First-principles data

Task: estimate the evGW@r2SCAN result for Ga1 O1 P1 S3 [P1] (under uniaxial strain of +1.2% in the [001] direction).
Answer: calculated band gap 5.45 eV

Q: What does ωB97X give for Br1 Cl1 N1 [P$\bar{1}$] (+2.4% (100) biaxial strain, out-of-plane dimension fixed)?
A: The calculated band gap is 8.12 eV.

Q: What does HSE06+D3(BJ) give for ordered Hf$_{0.5}$Zr$_{0.5}$SnSe$_{4}$ [P$\bar{1}$]?
A: The calculated band gap is 0.00 eV.

Q: What does B1WC give for As2 Se3 [P$\bar{3}$m1] (biaxial ε$_{∥}$ = +0.8%, (0001) plane)?
A: The calculated band gap is 0.97 eV.
In the lab, unstrained As2 Se3 (amorphous) shows an optical gap of 1.76 eV (Tauc plot).

Task: estimate the HSE06 result for C2 P1 Sb1 Y4 [P$\bar{6}$m2].
Answer: calculated band gap 0.00 eV

Task: estimate the PBEsol result for Ti$_{5}$AlC$_{2}$ (titanium aluminum carbide) [P$\bar{6}$m2].
Answer: calculated band gap 0.00 eV

Q: What does r²SCAN give for Ba$_{3}$Sc$_{2}$O$_{7}$ (barium scandium oxide) [I4/mmm]?
A: The calculated band gap is 0.00 eV.

Task: estimate the HSEsol+SOC result for Hf4PdIn [P2/m].
Answer: calculated band gap 0.00 eV

Task: estimate the HSE06 result for RbCu$_{2}$VS$_{4}$ (rubidium copper vanadium sulfide) [Ama2].
Answer: calculated band gap 2.19 eV
Measurements on it find a band gap of 1.45 eV (optical measurement).

Q: What does QSGW give for MgO (magnesium oxide) [P3m1] (lattice parameters set to ZnO values)?
A: The calculated band gap is 7.74 eV.
As measured, unstrained MgO (magnesia, Fm-3m) has a band gap of 7.8 eV.

Task: estimate the DD-PBE0 result for ordered Mg$_{0.5}$Hg$_{0.5}$S$_{0.75}$Se$_{0.25}$ [P3m1].
Answer: calculated band gap 1.29 eV

Q: What does r²SCAN give for NiSnF$_{6}$ (nickel tin fluoride) [R$\bar{3}$] (pressurized to 2.5 GPa)?
A: The calculated band gap is 3.20 eV.

Q: What does PBEsol give for Hg1 Mn4 S1 Te4 [R3m] (remark: not the ground state)?
A: The calculated band gap is 0.00 eV.

Task: estimate the HSE06 result for Al3InN4 [P-43m].
Answer: calculated band gap 3.76 eV

Task: estimate the r2SCAN+rVV10 result for CdCu2SiS4 [Pmn21].
Answer: calculated band gap 1.38 eV
In experiments on CdCu2SiS4 (Pmn21), the band gap is 2.45 eV (wurtz-stannite, 300 K, indirect).

Task: estimate the HSEsol result for intermetallic Hf$_{2}$WPt [Fm$\bar{3}$m].
Answer: calculated band gap 0.00 eV

Task: estimate the DD-RSH-CAM result for ordered Ga$_{0.875}$Al$_{0.125}$S [P3m1].
Answer: calculated band gap 2.54 eV

Q: What does HSE06 give for Ge5 Pb1 Sn2 [R3m]?
A: The calculated band gap is 0.00 eV.

Task: estimate the RS-DDH result for ordered Cd$_{0.5}$Zn$_{0.5}$Te [Pmm2] (biaxial ε$_{∥}$ = -2%, (001) plane).
Answer: calculated band gap 1.70 eV

Task: estimate the rVV10 result for Br3 Cl1 H3 I2 Y3 [Cm].
Answer: calculated band gap 3.24 eV

Q: What does TASK give for B1 Sb1 [P4$_{2}$/mnm]?
A: The calculated band gap is 0.97 eV.

Task: estimate the rVV10 result for GaBr$_{2}$ (gallium bromide) [C2/m].
Answer: calculated band gap 1.88 eV

Q: What does LDA give for Na$_{2}$RuBr$_{6}$ (sodium ruthenium bromide) [Fm$\bar{3}$m]?
A: The calculated band gap is 0.00 eV.

Task: estimate the M05 result for ThNBr [P4/nmm] (-0.5% biaxial strain in the (001) plane).
Answer: calculated band gap 4.90 eV